Simulation summary

r²SCAN predicts that Ni3Ti-type TiPd3 has a formation energy of -0.66 eV atom⁻¹. As measured, it has a formation enthalpy of -260 kJ/mol.